DFT results

At the revTPSS level, La₁₀OSe₁₄ [I4₁/acd] shows a lattice parameter a of 15.926 Å and a cell parameter along the c axis of 21.001 Å. Measurements on it find a = 15.888, c = 21.014 Å (153 K, diffraction).
At the B3LYP level, α-molybdenum(VI) oxide [Pnma] (remark: it relaxed far from the starting structure) shows a computed lowest direct bandgap of 4.69 eV. When MoO3 (orthorhombic alpha-MoO3, Pnma) is measured, the smallest direct gap is 3.2 eV (nanostructure, diffuse reflectance spectroscopy).
At the PBE0 level, triclinic copper tungstate shows a bulk modulus K of 102 GPa. Measurements on it find a bulk modulus of 139 GPa.
At the B3LYP level, orthorhombic cesium lead bromide [Pnma] shows an orientation-averaged shear modulus G of 6.75 GPa, an isotropic Young's modulus of 17.8 GPa, a Poisson coefficient ν in the isotropic approximation of 0.321, an elastic tensor component C11 of 26.4 GPa, an elastic tensor component C12 of 9.7 GPa and an elastic tensor component C13 of 15.2 GPa. Experimentally, it has a Young's modulus of 15.8 GPa.
According to AM05, α-boron suboxide has a bulk modulus K of 232 GPa. In the lab, it shows a bulk modulus of 221 GPa (ceramic, 298 K, with <1% B2O3, extrapolated to zero porosity).
At the HSE06+D3 level, cubic Hf3N4 [I-43d] shows a mean atomic volume of 10.4 Å³/atom. As measured, Hf3N4 (I-43d) has a volume of 10.75 Å³/atom (diffraction).
According to revPBE+D3, Rb₂AgVS₄ [Fddd] has a lattice parameter a of 5.758 Å, a unit cell dimension b of 13.238 Å and a cell parameter along the c axis of 22.830 Å. Experimentally, it has a = 5.82, b = 13.359, c = 23.184 Å (diffraction, on the paper's own axes).
According to r²SCAN+rVV10, corrected for spin-orbit coupling, CsCdInTe₃ [C2/c] has a formation energy of -0.78 eV/atom.
According to PBE+D3, K₂Si₄O₉ (potassium tetrasilicate) [P6₃/m] has a computed lowest direct bandgap of 5.11 eV.
According to vdW-DF3-opt2, NbCo3 [P63mc] has a formation energy of -0.12 eV/atom. In experiments on NbCo3 (phase not stated), the formation enthalpy is -14.1 kcal/mol (298 K).
According to revPBE, ZnCr2Se4 [Fd-3m] has a mean atomic volume of 21.8 Å³/atom.
At the PBE level, hexagonal lutetium manganite [P6₃cm] shows an elastic tensor component C33 of 327 GPa, an elastic tensor component C44 of 93.6 GPa and an elastic tensor component C66 of 55.0 GPa.
According to r²SCAN0, hcp Zn [P63/mmc] has a lattice parameter a of 2.613 Å and a cell parameter along the c axis of 5.001 Å. In experiments on it, a = 2.665, c = 4.947 Å (293 K).
At the BLYP level, D03 Fe₃Ga shows a lattice parameter a of 5.854 Å. As measured, it has a = 5.812 Å.
At the LAK level, NdAlGe [I4₁md] shows a vL of 5.17 km/s, a transverse sound velocity of 3.13 km/s and a θD of 362 K.
At the PBE0 level, gray selenium shows a static dielectric constant ε0 of 5.4. Measurements on it find a static permittivity of 8.5 (hexagonal (grey, metallic), at 3.3 cm wavelength).